Simulation summary

Task: estimate the PBE result for trigonal RbAgI<sub>2</sub> in P-3m1 (at a pressure of 3 GPa).
Answer: calculated minimum direct band gap 2.449 eV

Task: estimate the PBE+rVV10L+U result for CaCo2O4 in Cmcm.
Answer: calculated minimum direct band gap 1.286 eV

Task: estimate the HSEsol result for tetragonal CsRbCu<sub>2</sub>Hf<sub>2</sub>N<sub>4</sub> in I-42m (+0.5% (001) biaxial strain).
Answer: calculated minimum direct band gap 1.824 eV

Q: What does LDA give for monoclinic In<sub>2</sub>Al<sub>2</sub>PAs<sub>3</sub> in Pm?
A: The calculated minimum direct band gap is 0.800 eV.

Task: estimate the PBE+D3 result for trigonal Al<sub>3</sub>As<sub>2</sub>Sb in P3m1 (uniaxial strain ∥ [0001]: +1.5%, transverse dimensions constant).
Answer: calculated minimum direct band gap 0.621 eV

Task: estimate the PBE result for tetragonal In<sub>3</sub>PAs<sub>2</sub> in I-4m2 (remark: doubtful: the gap is so narrow that the bands may be crossed or inverted).
Answer: calculated minimum direct band gap 0.121 eV
Experimentally, In3PAs2 (alloy, F-43m) has a band gap of 0.7 eV (0 K, transmission edge and photoluminescence).

Q: What does HSE06@PBE give for an ultrathin sheet of AsSbSTe<sub>2</sub> (remark: doubtful: the k-points may have missed a band edge, or a crossing of bands)?
A: The calculated minimum direct band gap is 1.607 eV.

Q: What does HSEsol give for tetragonal ZnSn<sub>3</sub>O<sub>4</sub> in I4mm ([001] axis strained uniaxially by -1%)?
A: The calculated minimum direct band gap is 2.476 eV.

Task: estimate the MS2 result for rock-salt InN in Fm-3m (remark: doubtful: the gap is so narrow that the bands may be crossed or inverted).
Answer: calculated minimum direct band gap 0.868 eV
Measurements on InN (wurtzite, P63mc) find a band gap of 0.69 eV (0 K).

Q: What does HSE06@PBE give for hexagonal BN ([1-100] axis strained uniaxially by -2%)?
A: The calculated minimum direct band gap is 4.908 eV.
When BN (hexagonal (h-BN), P63/mmc) is measured, the smallest direct gap is 6.4 eV (film, 300 K, photocurrent spectroscopy).

Q: What does PBE0 give for cubic Mg<sub>4</sub>SnSiO<sub>8</sub> in F-43m?
A: The calculated minimum direct band gap is 5.711 eV.

Q: What does r2SCAN give for cubic perovskite PbTiO<sub>3</sub> (starting symmetry: Pmmm)?
A: The calculated minimum direct band gap is 1.924 eV.